Compound, Symmetry, Theory, Theoretical band gap [eV], experiment
SrSn2Ge2, P-3m1, r2SCAN+D3(BJ), 0.00, -
ScVO4, "Cmcm, #63", PBEsol+DMFT, 3.84, "ScVO4 (I41/amd): optical gap 3.49 eV (77 K, lowest band of the luminescence excitation spectrum)"